NaMgSb in No. 129 / r2SCAN / lattice constant a: 4.640 Å / lattice constant c: 7.630 Å / density: 3.417 g/cm³ / mean distance to the nearest neighbour: 2.988 Å / mean distance from Sb to its 9 nearest neighbours: 3.163 Å [measured: a = 4.653, c = 7.64 Å (diffraction)]
spinel nickel germanate / HSE06 / lattice constant a: 8.230 Å / density: 6.054 g/cm³ / mean distance to the nearest neighbour: 1.858 Å / shortest distance from Ni to its first shell of neighbours: 2.061 Å / longest distance from Ni to its first shell of neighbours: 2.061 Å [measured: a = 8.221 Å (spinel)]
SnGe5Si2 in P3m1 / r2SCAN / lattice constant a: 4.037 Å / lattice constant c: 13.30 Å / density: 4.759 g/cm³ / mean distance to the nearest neighbour: 2.444 Å
MgCdHg4Te6 in P3m1 / r2SCAN / lattice constant a: 4.640 Å / lattice constant c: 22.64 Å / density: 6.707 g/cm³ / mean distance to the nearest neighbour: 2.833 Å / shortest distance from Te to its first shell of neighbours: 2.806 Å / longest distance from Te to its first shell of neighbours: 2.862 Å
strontium zinc oxide in No. 62 / r2SCAN / lattice constant a: 5.818 Å / lattice constant b: 3.337 Å / lattice constant c: 11.33 Å / density: 5.586 g/cm³ / mean distance to the nearest neighbour: 2.110 Å / mean distance from Sr to its 7 nearest neighbours: 2.606 Å [measured: a = 5.84, b = 3.35, c = 11.37 Å (diffraction, on the paper's own axes)]
K3Cu3P2 in No. 166, at 4 GPa / HSE06 / lattice constant a: 5.511 Å / lattice constant c: 19.50 Å / density: 3.594 g/cm³ / mean distance to the nearest neighbour: 2.614 Å / shortest distance from K to its first shell of neighbours: 3.125 Å / longest distance from K to its first shell of neighbours: 3.618 Å [measured: K3Cu3P2 (R-3m) at ambient pressure: a = 5.72, c = 19.93 Å (diffraction)]
Ca2TeF2 in No. 69 / r2SCAN / lattice constant a: 5.594 Å / lattice constant b: 5.599 Å / lattice constant c: 12.45 Å / density: 4.185 g/cm³ / mean distance to the nearest neighbour: 2.547 Å / mean distance from Te to its 20 nearest neighbours: 3.610 Å
MgH4O2BrCl in No. 8 / PBEsol / lattice constant a: 9.006 Å / lattice constant b: 8.391 Å / lattice constant c: 3.776 Å / density: 2.224 g/cm³ / mean distance to the nearest neighbour: 1.374 Å / β of the conventional cell: 113.2 °
BaFe2C2 in No. 139, -1.5% biaxial strain in the (001) plane / r2SCAN / lattice constant a: 3.450 Å / lattice constant c: 11.36 Å / density: 6.704 g/cm³ / mean distance to the nearest neighbour: 2.153 Å / shortest distance from Fe to its first shell of neighbours: 1.892 Å / longest distance from Fe to its first shell of neighbours: 1.892 Å
SrCaPt2Ga in Imm2, -1.5% biaxial strain in the (010) plane / r2SCAN / lattice constant a: 4.181 Å / lattice constant b: 5.772 Å / lattice constant c: 9.105 Å / density: 8.881 g/cm³ / mean distance to the nearest neighbour: 2.766 Å / shortest distance from Ca to its first shell of neighbours: 3.077 Å
Mo2S2SeTe in No. 8, +2% biaxial strain in the (100) plane / r2SCAN+D3(BJ) / lattice constant a: 12.90 Å / lattice constant b: 3.358 Å / lattice constant c: 5.805 Å / density: 6.173 g/cm³ / mean distance to the nearest neighbour: 2.493 Å / shortest distance from S to its first shell of neighbours: 2.425 Å
VAl in Cmmm / r2SCAN / lattice constant a: 3.566 Å / lattice constant b: 3.898 Å / lattice constant c: 4.036 Å / density: 4.613 g/cm³ / mean distance to the nearest neighbour: 2.642 Å
Zr2SnPtSe8 in No. 156, +2% biaxial strain in the (0001) plane / r2SCAN+D3(BJ) / lattice constant a: 3.849 Å / lattice constant c: 23.53 Å / density: 6.204 g/cm³ / mean distance to the nearest neighbour: 2.666 Å / shortest distance from Se to its first shell of neighbours: 2.541 Å / longest distance from Se to its first shell of neighbours: 2.720 Å
magnesium oxide in No. 136, -0.5% uniaxial strain along [110] / r2SCAN / lattice constant a: 5.476 Å / lattice constant c: 3.270 Å / density: 2.730 g/cm³ / mean distance to the nearest neighbour: 1.947 Å / shortest distance from Mg to its first shell of neighbours: 1.946 Å / longest distance from Mg to its first shell of neighbours: 1.990 Å [measured: unstrained MgO (magnesia, Fm-3m): density = 3.58 g/cm³]
Na2HgS2 in No. 139 / HSE06 / lattice constant a: 4.086 Å / lattice constant c: 15.80 Å / density: 3.911 g/cm³ / mean distance to the nearest neighbour: 2.551 Å
LiNbO3-type magnesium metastannate / r2SCAN / lattice constant a: 5.238 Å / lattice constant c: 14.05 Å / density: 5.702 g/cm³ / mean distance to the nearest neighbour: 2.034 Å